DFT results

compound  space group  system  method  theoretical energy gap [eV]  experiment
TiW3(110) surface  Fm-3m, cubic  4.4 Å thick  PBEsol+DMFT  0.00  -
HfVO4  -  (001) slab, t_film ≈ 10 Å, surface ∥ parent {110}_tet, S replacing the outermost O  DFT (PBEsol)  0.00  -
GaAl2PAs2  Immm  -  HSE06 hybrid DFT  0.00  -
Ta2Nb2AsP7  P1  -  HISS  0.00  -
corundum-type V2O3(11-20) surface  R-3c, rhombohedral  4.8 Å thick  r²SCAN+D3(BJ)  0.00  bulk V2O3 (monoclinic, antiferromagnetic insulator, C2/c): band gap 0.75 eV (single crystal, optical conductivity)
CrWB8  Pmmm  -  WC  0.00  -
MgTi4N5(001) surface  Immm, orthorhombic  7.5 Å thick  HSE06 hybrid DFT  0.00  -
Y5Bi4Te  I4/m  -  HSE06 hybrid DFT  0.00  -
WIr3  -  (100) film, about 9 Å thick ({0001} on the underlying hexagonal axes)  HSE06 hybrid DFT  0.00  -
Hf2WPb  P4/mmm  -  r2SCAN meta-GGA  0.00  -
NbCo6Al5(010) surface  Cmmm, orthorhombic  18.3 Å thick  HSE06 hybrid DFT  0.00  -
Ca2CoTeO6  P21/c  -  HSE06 hybrid DFT  3.58  -
Hf2Nb7C6  P1, triclinic  -  HSE06 hybrid DFT  0.00  -
Cu10Zn8InSn  I4/mmm  -  r²SCAN+D3(BJ)  0.00  -
BaCa2Br6  P-31m  (11-20) surface, 14.7 Å film  HSEsol  5.44  -
Cs2AgPbBr6  I4/m, tetragonal  -  DFT-LDA  0.00  -